At the PBEsol level, Zr2LaKO6 (No. 123) shows a calculated bandgap energy of 3.00 eV. According to PBEsol, Hf5CuSn3 (P63/mcm) (+1% biaxial strain in the (0001) plane) has a calculated bandgap energy of 0.00 eV. At the LDA level, Pb4Hg3InNa8 (No. 187) shows a D(E) averaged from about 0.4 eV below to about 0.4 eV above EF of 0.244 states/eV per atom. At the SevenNet-l3i5 (machine-learned potential) level, AlYLa2O6 (No. 148) shows a bulk modulus B0 of 142 GPa. At the LAK level, ZrHf3O8 (No. 12) ((001) plane strained biaxially by -3%) shows a calculated bandgap energy of 4.39 eV. At the LDA level, TaMo (P4/nmm) shows a D(E) averaged from about 0.2 eV below to about 0.2 eV above EF of 0.599 states/eV per atom and a mean Fermi velocity ⟨vF⟩ of 7.171 10⁵ m/s. According to PBE, TiMoCN (P3m1) (+1% uniaxial strain along [0001], other dimensions held) has a D(E) averaged from about 0.2 eV below to about 0.2 eV above EF of 0.904 states/eV per atom, a mean Fermi velocity ⟨vF⟩ of 2.552 10⁵ m/s, a ΔE vs. the undeformed cell of 1.763 meV atom⁻¹ and a stress along the uniaxial loading direction (positive for tension) of 5.397 GPa. At the PBE level, Mn3MoO8 (No. 10) shows a d_min(Mn–first shell) of 1.873 Å and a maximum first-shell Mn–neighbour separation r_max of 1.974 Å. At the PBE level, ReMoS4 (No. 187) (remark: doubtful: it includes the strain energy of another functional's geometry) shows an enthalpy of formation of -0.59 eV atom⁻¹. At the PBE level, InLuN2 (No. 123) shows a bulk modulus B0 of 166 GPa. At the LDA level, Al2SeS (No. 187) shows a CBM effective mass of 0.79 mₑ. At the WC level, GaSbO4 (No. 152) (remark: doubtful: it includes the strain energy of another functional's geometry) shows an enthalpy of formation of -1.37 eV atom⁻¹. At the PBE level, NaCs2Cl3 (No. 164) (remark: doubtful) shows a minimum optical phonon frequency ω_min at the Γ point (imaginary modes negative) of 39.91 1/cm. According to PBE+D3(BJ), BSb (No. 216) (remark: without LO-TO splitting) has a highest-frequency Γ mode without LO–TO splitting of 600 1/cm. According to RPBE, a two-dimensional structure of ReTe2 has a vacuum work function of 3.82 eV. At the PBE level, CuAl (No. 2) shows an average volume per atom of 14.2 A^3/atom. In experiments on CuAl (C2/m), the volume is 14.03 Å³/atom (diffraction).